Computed values

Crystal; Space group; Functional; Remark; Net magnetic moment [μB per atom]; experiment
Cu3H2; R-3c; r²SCAN; -; 0.00; -
InMo3Re3Te8; R3; r2SCAN+rVV10; -; 0.00; -
CuAl6Ge2; P-62m; r²SCAN; -; 0.00; -
Sr5Sm2Rh; R-3m; r²SCAN; 4f moments left out; 0.12; -
BeMn(BO3)2; R-3; r2SCAN+U; the magnetic order is undecided; 0.30; -
LiAl3; I4/mmm; r²SCAN; -; 0.00; -
Ti2Nb2C3Br2; P-3m1; vdW-DF3-opt2; -; 0.00; -
Cs2Hg2ZnSiSe6; C2/c; r²SCAN; -; 0.00; -
nickel(II) sulfide; P213; PBEsol; -; 0.00; -
LaNiGe3; I4mm; PBEsol; -; 0.00; -
LaCu2P2; I4/mmm; r²SCAN; -; 0.00; -
TlSc3Te5; C2/m; HSE06; -; 0.00; -
Ag2In2Mo9Se11; C2/c; HSE06; -; 0.00; -
Bi2CdSe4; R-3m; r2SCAN+D4; -; 0.00; -
CaGeSi; P-6m2; r²SCAN; -; 0.00; -
MnCoGe; Pnma; PBEsol; -; 1.19; saturation moment per atom 1.287 μB (orthorhombic TiNiSi-type, literature measurement)